Computed values

In2CS (space group R3m, No. 160)
functional: PBE
length of lattice vector a: 3.849 Å
c: 20.17 Å

Ca3PCl3 (space group Pm-3m)
functional: PBE
length of lattice vector a: 5.712 Å
experimental value: a = 5.683 Å (diffraction)

Ti2HfMoC4 (space group P2/m, No. 10)
functional: PBE
length of lattice vector a: 5.396 Å
b-axis length: 3.121 Å
c: 5.414 Å

Sn4Ge3 (space group C2/m, No. 12)
functional: PBE
length of lattice vector a: 13.47 Å
b-axis length: 4.366 Å
c: 6.737 Å
ρ: 6.453 g cm⁻³
average distance from each atom to its closest neighbor: 2.919 Å
angle between the a and c axes of the conventional cell: 115.8 °